When NbF$_2$Cl$_2$ (space group P2/c) (at 4.5 gigapascals) is calculated with PBEsol+SOC, the density of states within about 0.2 eV of the Fermi energy is 0.964 states/eV per atom. We ran r2SCAN meta-GGA on Ni$_2$CuIn (space group P4/mmm) (lattice fixed to that of Pd$_2$CuIn) and found that its density of states within about 0.2 eV of the Fermi energy is 0.439 states/eV per atom, its Fermi velocity averaged over the Fermi surface is 3.841 10⁵ m/s and its maximum site-projected spin moment is 0.000 μB. When HgBe3Se3Te (space group P3m1) is calculated with r2SCAN+rVV10, the density of states within about 0.2 eV of the Fermi energy is 0.344 states/eV per atom. When PbZnSnTe3 (space group Imm2) is calculated with HSE06 hybrid DFT, the density of states within about 0.2 eV of the Fermi energy is 0.079 states/eV per atom. As measured, unstrained CoNi3 (alloy, Fm-3m) has an ordered moment of 1.9 μB (for Co, neutron diffuse scattering). We ran r2SCAN+rVV10 on CoNi$_3$ (space group R-3m) (biaxial ε$_∥$ = +1.6%, (0001) plane) and found that its density of states within about 0.2 eV of the Fermi energy is 1.114 states/eV per atom, its Fermi velocity averaged over the Fermi surface is 3.301 10⁵ m/s, its spin polarisation of the electronic states near the Fermi level is -74.86 %, its maximum site-projected spin moment is 1.954 μB, its strain energy is 8.522 meV/atom and its average in-plane normal stress (+ tensile, − compressive) is 7.473 GPa. When Cu$_3$Si (space group Pm-3m) is calculated with GGA-PBEsol, the density of states within about 0.2 eV of the Fermi energy is 0.288 states/eV per atom, the Fermi velocity averaged over the Fermi surface is 9.669 10⁵ m/s, the polarization-averaged intraband plasma energy is 8.104 eV, the direction-averaged ρλ is 7.728 10⁻¹⁶ Ω m² and the ΔE (vs. I4/mmm phase) is 3.74 meV/atom. We ran r2SCAN meta-GGA on Hf$_6$N$_2$O (space group P-31m) (at 2.5 gigapascals) and found that its density of states within about 0.2 eV of the Fermi energy is 0.628 states/eV per atom. When Nb$_2$Ti$_2$GeSi (space group P4mm) is calculated with GGA-PBEsol, the density of states within about 0.2 eV of the Fermi energy is 0.646 states/eV per atom, the modulus of rigidity (Hill average) is 82.14 GPa, the VRH-averaged elastic modulus E is 212.8 GPa, the second-order elastic constant C$_{11}$ is 236.3 GPa, the second-order elastic constant C$_{12}$ is 170.2 GPa and the second-order elastic constant C$_{13}$ is 100.4 GPa. When Ta$_2$VSi$_2$Ge (space group Cmmm) is calculated with vdW-DF-cx, the density of states within about 0.2 eV of the Fermi energy is 0.529 states/eV per atom. When VIr$_5$ (space group P4/mmm) is calculated with r2SCAN+rVV10, the density of states within about 0.2 eV of the Fermi energy is 0.835 states/eV per atom. When ZrTiNb$_2$Si$_2$ (space group P4mm) is calculated with GGA-PBEsol, the density of states within about 0.2 eV of the Fermi energy is 0.498 states/eV per atom, the second-order elastic constant C$_{11}$ is 190.2 GPa, the second-order elastic constant C$_{12}$ is 198.7 GPa, the second-order elastic constant C$_{13}$ is 79.35 GPa, the second-order elastic constant C$_{33}$ is 344.9 GPa and the second-order elastic constant C$_{44}$ is 80.84 GPa. When Hf$_2$PdN (space group R3m) is calculated with GGA-PBEsol, the density of states within about 0.2 eV of the Fermi energy is 0.584 states/eV per atom, the Fermi velocity averaged over the Fermi surface is 3.123 10⁵ m/s, the modulus of rigidity (Hill average) is 75.79 GPa, the VRH-averaged elastic modulus E is 200.9 GPa, the second-order elastic constant C$_{11}$ is 292.4 GPa and the second-order elastic constant C$_{12}$ is 145.1 GPa. We ran r2SCAN meta-GGA on RuNiCu (space group I4mm) and found that its density of states within about 0.2 eV of the Fermi energy is 1.179 states/eV per atom, its Fermi velocity averaged over the Fermi surface is 2.938 10⁵ m/s, its polarization-averaged intraband plasma energy is 5.495 eV, its intraband plasma frequency ω$_p$ (E ∥ ab) is 5.863 eV, its c-axis Drude plasma frequency is 4.671 eV and its direction-averaged ρλ is 6.255 10⁻¹⁶ Ω m². We ran N12 on V5Ni (space group Cmmm) (at 3 GPa) and found that its density of states within about 0.2 eV of the Fermi energy is 1.261 states/eV per atom. When Mn$_2$FeSn (space group F-43m) is calculated with TM, the density of states within about 0.2 eV of the Fermi energy is 0.887 states/eV per atom, the Fermi velocity averaged over the Fermi surface is 2.535 10⁵ m/s, the spin polarisation of the electronic states near the Fermi level is -10.96 % and the maximum site-projected spin moment is 3.106 μB. When TaW$_2$CN$_2$ (space group Cm) is calculated with r2SCAN+D3(BJ)-ATM, the density of states within about 0.2 eV of the Fermi energy is 0.301 states/eV per atom, the polarization-averaged intraband plasma energy is 4.546 eV and the direction-averaged ρλ is 12.59 10⁻¹⁶ Ω m².